Simulation summary

Within r²SCAN, CoFeMg (Imma, No. 74) is found to have a magnetization of 1.17 T and a spin polarization P at the Fermi energy of -45 %. PuNpO$_6$Br$_2$ (C2/m, No. 12) was studied in r²SCAN, where its magnetization equals 0.12 T and its spin polarization P at the Fermi energy equals 89 %. NiCe$_3$Si$_3$ (Imm2, No. 44) was studied in r²SCAN, where its magnetization equals 0.27 T and its spin polarization P at the Fermi energy equals 64 %. Within r²SCAN, Co$_5$Zr (P6/mmm, No. 191) is found to have a magnetization of 1.12 T and a spin polarization P at the Fermi energy of -58 %. Within r²SCAN, ZnPt$_3$Fe$_2$ (P4/mmm, No. 123) is found to have a magnetization of 1.01 T and a spin polarization P at the Fermi energy of -46 %. Within r²SCAN, Al$_2$ZnY$_2$ (Immm, No. 71) is found to have a magnetization of 0.10 T and a spin polarization P at the Fermi energy of 18 %. C$_{24}$H$_{24}$CuN$_6$O$_{14}$S$_2$ (P-1, No. 2) was studied in r2SCAN+rVV10, where its magnetization equals 0.017 T. RuPdMnO$_6$ (C2/c, No. 15) was studied in r2SCAN+U, where its magnetization equals 0.12 T. Ba$_{12}$P$_6$N (R-3, No. 148) was studied in r2SCAN+rVV10, where its magnetization equals 0.047 T and its spin polarization P at the Fermi energy equals 75 %. CuCr4O12 (C2) was studied in r2SCAN+U, where its magnetization equals 0.050 T and its spin polarization P at the Fermi energy equals 100 %. Pt$_2$IrNi$_2$ (R-3m, No. 166) was studied in r²SCAN, where its magnetization equals 0.52 T and its spin polarization P at the Fermi energy equals -63 %. MoCaKCl$_6$ (P-31c, No. 163) was studied in r2SCAN+U+rVV10, where its magnetization equals 0.13 T. GdPt2In (P63/mmc) was studied in r²SCAN, where its magnetization equals 1.03 T and its spin polarization P at the Fermi energy equals 12 %. Na2Eu(CO3)F3 (Pbca) was studied in r²SCAN, where its magnetization equals 0.56 T. Within r²SCAN, TcKF$_6$ (P312, No. 149) is found to have a magnetization of 0.16 T. PdCoSc$_2$ (P4/mmm, No. 123) was studied in r²SCAN, where its magnetization equals 0.13 T and its spin polarization P at the Fermi energy equals 36 %. Within r²SCAN, Ga$_6$RhCo$_5$ (Cmmm, No. 65) is found to have a magnetization of 0.019 T and a spin polarization P at the Fermi energy of -2 %. Within r²SCAN, Cu$_3$P$_2$O$_8$ (P2$_1$/c, No. 14) is found to have a magnetization of 0.085 T. K3La3UTe8 (R-3m) was studied in r2SCAN+rVV10, where its magnetization equals 0.039 T. Mo$_4$GaSe$_4$S$_4$ (F-43m, No. 216) was studied in r²SCAN, where its magnetization equals 0.045 T. Within r2SCAN+U+rVV10, NiRbAsBr$_6$ (P312, No. 149) is found to have a magnetization of 0.079 T. Within r2SCAN+U, Fe4OF7 (Cm) is found to have a magnetization of 0.081 T. AmCa$_2$SbO$_6$ (Pc, No. 7) was studied in r²SCAN, where its magnetization equals 0.52 T. Within r2SCAN+rVV10, NpNaRbCl$_6$ (P-31c, No. 163) is found to have a magnetization of 0.12 T. CoMgCaF$_6$ (P-31c, No. 163) was studied in r2SCAN+U, where its magnetization equals 0.30 T. Within r²SCAN, Mn$_5$B$_2$P (I4/mcm, No. 140) is found to have a magnetization of 1.54 T and a spin polarization P at the Fermi energy of 60 %. Experiment gives it a saturation moment per atom of 0.6675 μB (polycrystal, 5 K, SQUID magnetometry). Within r²SCAN, V2Rh3Ge (Cmmm) is found to have a magnetization of 0.11 T and a spin polarization P at the Fermi energy of 6 %. NpHgAgCl$_6$ (P312, No. 149) was studied in r2SCAN+rVV10, where its magnetization equals 0.20 T. Within r²SCAN, FeMg$_{14}$Y (Amm2, No. 38) is found to have a magnetization of 0.079 T and a spin polarization P at the Fermi energy of -6 %. ZnCo$_5$Sc$_2$B$_2$ (P4/mbm, No. 127) was studied in r²SCAN, where its magnetization equals 0.032 T and its spin polarization P at the Fermi energy equals -10 %. Within r2SCAN+rVV10, SnBa$_6$O$_2$ (C2/m, No. 12) is found to have a magnetization of 0.053 T and a spin polarization P at the Fermi energy of 1 %. Within r2SCAN+rVV10, C$_{18}$H$_{34}$CoN$_4$O$_{14}$ (P-1, No. 2) is found to have a magnetization of 0.057 T.